trigonal Mg3CdZn2Te6 in P3m1, trigonal was studied in MS2 (remark: doubtful: it includes the strain energy of another functional's geometry), where its E_form equals -0.65 eV/atom. GeO2 in C2221 was studied in DFT-PBE, where its E_form equals -1.56 eV/atom. In experiments on GeO2 (P3121), the formation enthalpy is -550 kJ/mol (298 K, thermochemical tables). Within DFT-PBE, hexagonal NiBN2 in P-6m2, hexagonal (remark: doubtful: it includes the strain energy of another functional's geometry) is found to have an E_form of 0.34 eV/atom. Within PW91, CuSO4 in Pmn21 (remark: doubtful: it includes the strain energy of another functional's geometry) is found to have an E_form of -1.05 eV/atom. In the lab, CuSO4 (Pnma) shows a formation enthalpy of -771.4 kJ/mol (298 K). GeSSe in P2/m was studied in PBE+D3(BJ), where its E_form equals -0.24 eV/atom. Within RPBE, orthorhombic SnGePbSiO8 in Imm2, orthorhombic (remark: doubtful: it includes the strain energy of another functional's geometry) is found to have an E_form of -1.33 eV/atom. Within DFT (r2SCAN), tetragonal CaPbSn2O6 in P4/mmm, tetragonal (remark: doubtful: it includes the strain energy of another functional's geometry) is found to have an E_form of -2.02 eV/atom. WVO4 in P21/c (spins ferromagnetic) was studied in DFT (r2SCAN) (remark: doubtful: it includes the strain energy of another functional's geometry), where its E_form equals -2.42 eV/atom. cubic KLiWCl6 in F-43m, cubic was studied in DFT-PBE (remark: doubtful: it includes the strain energy of another functional's geometry), where its E_form equals -1.23 eV/atom. Within revPBE, trigonal Zr2HfCN2 in P3m1, trigonal (remark: doubtful: it includes the strain energy of another functional's geometry) is found to have an E_form of -1.41 eV/atom. Within DFT-PBEsol, tetragonal PbSnHf2O6 in P4/mmm, tetragonal (remark: doubtful) is found to have an E_form of -2.48 eV/atom. Fe6GeSi in P4/mmm was studied in PET-OMat-S (machine-learned potential), where its E_form equals -0.18 eV/atom. monoclinic AuCoIn2Sn6 in C2, monoclinic was studied in PBE+rVV10L (remark: doubtful: it includes the strain energy of another functional's geometry), where its E_form equals -0.09 eV/atom. Within DFT-PBE, Cu2SSe in P3m1 is found to have an E_form of -0.16 eV/atom. Within AM05, cubic Li2HgBi in F-43m, cubic is found to have an E_form of -0.27 eV/atom. tetragonal In2GaP2As in I-4m2, tetragonal was studied in DFT (LDA), where its E_form equals -0.25 eV/atom. Within DFT-PBE, monoclinic Cd6TeS2Se3 in C2, monoclinic is found to have an E_form of -0.65 eV/atom. Within DFT-PBE, orthorhombic Sn2GeSiO8 in Pmmm, orthorhombic (remark: doubtful: it includes the strain energy of another functional's geometry) is found to have an E_form of -1.71 eV/atom. Within DFT-PBEsol, cubic SnSrTiZrO6 in F-43m, cubic is found to have an E_form of -2.85 eV/atom. Within PBE+U, tetragonal Tl2MnF6 in P4_2/mnm, tetragonal is found to have an E_form of -2.33 eV/atom. orthorhombic BaCaCu2Si2 in Pmm2, orthorhombic was studied in PET-MAD-S 1.6 (machine-learned potential), where its E_form equals -0.34 eV/atom. Within DFT-PBE, trigonal SnO2 in P3_121, trigonal is found to have an E_form of -1.33 eV/atom. As measured, SnO2 (tetragonal, P42/mnm) has a formation enthalpy of -577.6 kJ/mol (298.15 K). Within DFT-PBEsol, orthorhombic ZrPdGe2 in Pmc2_1, orthorhombic is found to have an E_form of -0.51 eV/atom. Within PBE+D3(BJ), NbWSSe3 in P3m1 is found to have an E_form of -0.78 eV/atom. cubic LaFe2 in Fd-3m, cubic (FM) was studied in DFT (r2SCAN) (remark: doubtful: it includes the strain energy of another functional's geometry), where its E_form equals 0.25 eV/atom. tetragonal PbGe3 in P-4m2, tetragonal was studied in LAK, where its E_form equals 0.17 eV/atom. cubic CdAl in Pm-3m, cubic was studied in DFT (LDA), where its E_form equals 0.25 eV/atom. Ru5Ir in R32 was studied in MACE-MPA-0 (machine-learned potential), where its E_form equals -0.03 eV/atom. orthorhombic LaTaN2O in Fmmm, orthorhombic was studied in DFT-PBE, where its E_form equals -1.95 eV/atom. rhombohedral AlB2N3 in R32, rhombohedral was studied in DFT (LDA) (remark: doubtful: it includes the strain energy of another functional's geometry), where its E_form equals -0.99 eV/atom. VCu2Sn in Ama2 was studied in MACE-MPA-0 (machine-learned potential), where its E_form equals 0.07 eV/atom. Within optB86b-vdW, orthorhombic TiCoCuAl in Pmm2, orthorhombic is found to have an E_form of -0.22 eV/atom.